{"compound": "InS", "space_group": "P63/mmc", "system": "sheet, 1 layer", "method": "HSEsol", "calculated E_g^dir [eV]": 2.837, "experiment": "bulk InS (Pnnm): smallest direct gap 2.44 eV (single crystal, 300 K, optical measurements)"}
{"compound": "PtSnSe4", "space_group": "C2/m, #12", "system": "free-standing 2D crystal, 1 layer", "method": "r2SCAN+SOC", "calculated E_g^dir [eV]": 1.503}
{"compound": "Li3N", "space_group": "P6/mmm", "system": "(10-10) surface, 12.5 Å film", "method": "GGA-PBE", "calculated E_g^dir [eV]": 1.117}
{"compound": "SnPS3", "space_group": "R-3, #148", "method": "DFT-LDA", "calculated E_g^dir [eV]": 1.584}